DFT results

[r²SCAN] Hf8CuRuRh2 (I4/mmm): lowest zone-center optical phonon frequency (negative if imaginary) = 54.59 cm-1
[HSE06+D3] B4Se4Cl3F (Amm2): mass per unit volume = 2.632 g cm⁻³, ⟨d_NN⟩ = 1.730 angstrom, a = 7.407 angstrom, b lattice parameter = 6.372 angstrom, unit-cell parameter c = 12.95 angstrom, mean shortest distance from F to any other atom = 1.314 angstrom
[LDA] ordered Sn0.5Si3Ge2.5C (R3m): average volume per atom = 18.2 Å³ per atom
[r²SCAN] Y2C electride (R-3m), +1.6% biaxial strain in the (0001) plane: strain component in the direction normal to (0001) = -0.618 %
[HSE] Mg2PbZnSe4 (I-42m): ΔH_f = -0.98 eV/atom
[LDA] intermetallic Mg2Sc2Ag3 (R-3m): electronic DOS in a window of about ±0.2 eV centered on the Fermi energy = 0.572 states/eV per atom
[PET-OMat-S (machine-learned potential)] chromium germanide Cr7Ge (Pm-3) (remark: without LO-TO splitting): ω_max(Γ) = 310 cm-1
[HSE06+D3(BJ)] barium bismuth oxide BaBi2O4 (C2/m), at 3 GPa: average volume per atom = 17.0 Å³ per atom
[LDA] ScB3N4 (P-43m): average volume per atom = 7.5 Å³ per atom
[PBEsol+SOC] NdFe2Si2 (I4/mmm): net magnetic moment μ = 0.55 μB per atom
[rVV10] CNH6F (R3m), +0.5% biaxial strain in the (0001) plane: strain energy per atom = 0.053 meV/atom, average of the two in-plane principal stresses (tension taken as positive) = 0.205 GPa
[r²SCAN] K2BiIO6 (Fm-3m) (remark: doubtful: two programs disagree under PBEsol): hole eff. mass (directional harmonic avg.) = 0.621 mₑ
[HISS] intermetallic AgZr3 (I4/mmm) (remark: without LO-TO splitting): ω_max(Γ) = 193 cm-1
[GGA-PBEsol] ZnZrO3 (Pnma): average volume per atom = 11.3 Å³ per atom
[GGA-PBEsol] intermetallic Ti3Zn2Ga (P4/mmm): electronic DOS in a window of about ±0.2 eV centered on the Fermi energy = 0.956 states/eV per atom, Voigt–Reuss–Hill shear modulus = 55.65 GPa, Young's modulus (Voigt–Reuss–Hill average) = 145.3 GPa, elastic stiffness c11 = 154.0 GPa, elastic stiffness c12 = 110.4 GPa, elastic stiffness c13 = 105.3 GPa
[PET-OMat-S (machine-learned potential)] intermetallic HfTaAl2 (P4/mmm): Voigt–Reuss–Hill shear modulus = 65.27 GPa, Young's modulus (Voigt–Reuss–Hill average) = 168.1 GPa, elastic stiffness c11 = 167.5 GPa, elastic stiffness c12 = 125.1 GPa, elastic stiffness c13 = 100.8 GPa, elastic stiffness c33 = 201.1 GPa
[HISS] tantalum copper germanide TaCuGe (P63/mmc): average volume per atom = 14.5 Å³ per atom
[HSE] B4N2PAs (P3m1): calculated E_g^dir = 1.446 eV
[HSE] indium gallium arsenide InGa2As3 (I-4m2) (remark: doubtful: it includes the strain energy of another functional's geometry): ΔH_f = -0.41 eV/atom
[HSE] vanadium lithium copper carbide V4LiCuC2 (P-6m2): calculated VBM–CBM gap = 0.00 eV
[r2SCAN+rVV10] MgTlInSnS4 (I222): hole eff. mass (directional harmonic avg.) = 0.489 mₑ
[r2SCAN+SOC] RhP (P63/mmc): average volume per atom = 14.4 Å³ per atom
[GGA-PBEsol] ordered Ga0.5Al0.5N (P4/mmm), +1.5% uniaxial strain along [100] (remark: without LO-TO splitting): ω_max(Γ) = 651 cm-1
[LDA] InN (F-43m), -1.2% uniaxial strain along [111]: average volume per atom = 15.0 Å³ per atom; vs experimental value: unstrained InN (P63mc): volume 15.39 Å³/atom (diffraction)
[r²SCAN] intermetallic SrAgIn (Imm2): bulk resistivity at room temperature = 34.7 μΩ cm
[GGA-PBEsol] copper aluminum sulfide CuAlS2 (P42/m): highest phonon frequency at q = 0 for the cell used in the calculation = 502.9 cm-1
[GGA-PBEsol] TaMo2S5Se (P3m1): electronic DOS in a window of about ±0.2 eV centered on the Fermi energy = 0.272 states/eV per atom
[GGA-PBEsol] cesium potassium gold phosphide CsKAuP (P21/m): incompressibility = 22 GPa
[r2SCAN+SOC] intermetallic HfZrTaCu (I4/mmm): average volume per atom = 18.7 Å³ per atom
[GGA-PBEsol] Zr5Si (R32): electronic DOS in a window of about ±0.2 eV centered on the Fermi energy = 0.998 states/eV per atom
[DD-RSH-CAM] YTeH (P-6m2), -3.6% uniaxial strain along [0001]: calculated VBM–CBM gap = 1.76 eV
[GGA-PBEsol] Sr4Au4As3P (Imm2), -1.5% biaxial strain in the (001) plane: lowest zone-center optical phonon frequency (negative if imaginary) = 20.80 cm-1